Simulation summary

| formula | space group | system | functional | remark | result | measured |
|---|---|---|---|---|---|---|
| Ga7P6Sb | R3m | neutral phosphorus vacancy (site 4 of 6), 42-atom host supercell, chemical potentials taken from the elemental phases | r²SCAN+D3(BJ) | - | formation energy 3.91 eV | - |
| KCl2 | C2/m | - | HSE12 | - | calculated band-gap energy 4.77 eV | - |
| wolframite-type magnesium molybdate | - | scandium substituting for magnesium, 1-in-4 replacement | mBJ | - | calculated widest gap in the density of states around EF 2.689 eV; calculated gap between the highest occupied and lowest unoccupied levels 0.236 eV | undoped MgMoO4 (C2/m): band gap 4.97 eV (single crystal, optical absorption edge) |
| Mn5Ir | P-62m | Zn substituting for Mn (next to 2 Ir and 10 Mn), 1 in 30 | DFT (r2SCAN) | - | DOS near EF (about ±0.4 eV) 1.174 states/eV per atom | - |
| KB2SbO6 | R-3 | titanium substituting for antimony, 1-in-4 replacement | DFT (r2SCAN) | - | M_tot per cell 1 Bohr magnetons; maximum site-projected spin moment 0.091 Bohr magnetons | - |
| Rh4PtAl5 intermetallic | P4/mmm | (110) surface plane, 6.2-Å-thick slab | DFT (r2SCAN) | - | surface energy γ 1.89 J m⁻² | - |
| ZrO2 | Pca21 | Ti substituting for Zr, 1 in 16 | PBEsol+DMFT | - | maximum PM-phase persistent d-shell moment 0.019 Bohr magnetons; largest instantaneous d-shell magnetic moment 1.155 Bohr magnetons | - |
| NpCl3 | P63/m | (0001) surface, 6.3 Å film | hybrid DFT (HSE06) | doubtful | calculated band-gap energy 3.12 eV | - |
| Fe5Al6 intermetallic | Immm | (001) surface plane, 5.9-Å-thick slab | MEAM (force field) | - | surface energy γ 1.65 J m⁻² | - |
| Al6AsSb5 | Cm | neutral arsenic antisite on the antimony site (site 5 of 5), 48-atom host supercell, chemical potentials taken from the elemental phases | PET-OMat-S (machine-learned potential) | - | formation energy -0.52 eV | - |
| Au5Ag2Al intermetallic | Pbam | (100) surface plane, 8.4-Å-thick slab | hybrid DFT (HSE06) | - | DOS near EF (about ±0.2 eV) 0.275 states/eV per atom | - |
| LiNi2P2 | I4/mmm | Cd substituting for Li, 1 in 5 | r²SCAN+SOC | - | DOS near EF (about ±0.4 eV) 0.477 states/eV per atom | - |
| Zn3Al2S5Se | R3 | neutral Al-on-Zn antisite, 33-atom cell, from the pure elements | DFT (r2SCAN) | - | formation energy 1.52 eV | - |
| bcc tantalum | - | substitutional yttrium dopant, 1-in-32 replacement | DFT-PBEsol | - | substitution energy E_sub 1.82 eV | - |
| Mn2HfSnO6 | R3 | In substituting for Mn (6-fold site), 1 in 8 | DFT (r2SCAN) | - | length of lattice vector a 5.405 angstrom; length of lattice vector c 14.27 angstrom; mean distance between the dopant and its 6 nearest neighbours 2.291 angstrom; volume change per atom 1.582 % | - |
| zinc hafnium oxide ZnHfO3 | R-3 | - | hybrid DFT (HSE06) | - | ΔEf -2.77 eV per atom | - |